Simulation summary

With r2SCAN, we obtain for TlVTe3 [C2221] (remark: without LO-TO splitting) a highest phonon wavenumber at q = 0 (without LO–TO splitting) of 294 1/cm.
Calculations on Zn2STe [R3m] with HSE06 yield a frequency of the lowest Γ-point optical mode (negative values denote imaginary frequencies) of 37.65 1/cm.
With PBEsol, we obtain for Mo2IrNi [P4/mmm] (remark: without LO-TO splitting) a highest phonon wavenumber at q = 0 (without LO–TO splitting) of 220 1/cm.
Calculations on 3R-GaSe (uniaxially strained by +2.4% along [1-100]) with r2SCAN+D3(BJ) yield a mean atomic volume of 24.8 Å3/atom. In experiments on unstrained GaSe (P63/mmc), the volume is 24.24 Å³/atom (diffraction).